Calculated properties

According to r2SCAN+rVV10, AsInPt2 (Pmn2_1, no. 31) has a calculated energy band gap of 0.0 eV. According to PBE0@PBE, a (1 0 0)-oriented surface of GeO4Sn (Cmmm, no. 65) (13.1 Å film) has a calculated energy band gap of 2.8 eV. According to HSE06, a (1 0 0)-oriented surface of AlAsGa2Sb2 (Imm2, no. 44) (8.5 Å film) has a calculated energy band gap of 1.2 eV. At the LDA level, MoNb (Cmmm, no. 65) shows a calculated energy band gap of 0.0 eV. According to revPBE, a (11-20)-cut slab of tantalum(III) nitride (about 7 Å thick, with W for the outermost Ta) has a calculated energy band gap of 0.0 eV. According to r2SCAN, Ba2HfO6Pb (Fm-3m, no. 225) has a calculated energy band gap of 2.9 eV. At the LDA level, the (101) surface of C16 Zr2Ni (I4/mcm) (8.0 Å film) shows a calculated energy band gap of 0.0 eV. Experiment gives bulk Zr2Ni (I4/mcm) a band gap of 0 eV (a metal, no gap). According to PBEsol, bismuth arsenide (C2/m, no. 12) has a calculated energy band gap of 0.0 eV. At the HSE03 level, the (11-20) surface of Ga5P3As2 (R3m) (5.9 Å film) shows a calculated energy band gap of 0.9 eV. Experimentally, bulk GaAs0.4P0.6 (alloy, F-43m) has a band gap of 2.1 eV (300 K). According to HSE06@PBE, a nanosheet of Mo4S3Se5 (Cm, no. 8) (2 layers) has a calculated energy band gap of 1.7 eV. At the PBE level, a (11-20)-cut slab of palladium monotelluride (about 10 Å thick, with Pt for the outermost Pd) shows a calculated energy band gap of 0.0 eV. At the PBE+D3(BJ) level, elemental sulfur (P3_121, no. 152) (remark: doubtful) shows a calculated energy band gap of 1.8 eV. Measurements on S (Fddd) find a band gap of 2.65 eV (direct). At the HSE06 level, a (0 0 1)-oriented surface of rock-salt lead monoselenide (9.4 Å film) shows a calculated energy band gap of 1.3 eV. As measured, bulk PbSe (Fm-3m) has a band gap of 0.27 eV (approximate). At the PBE level, a (1 1 0)-oriented surface of CGeSi2 (Pmc2_1, no. 26) (9.0 Å film) shows a calculated energy band gap of 0.7 eV. According to LDA, a nanosheet of PdPtS4 (P2/m, no. 10) (1 layer) has a calculated energy band gap of 1.1 eV. At the PBE level, TiSiC2 (P63mc) shows a calculated energy band gap of 1.2 eV.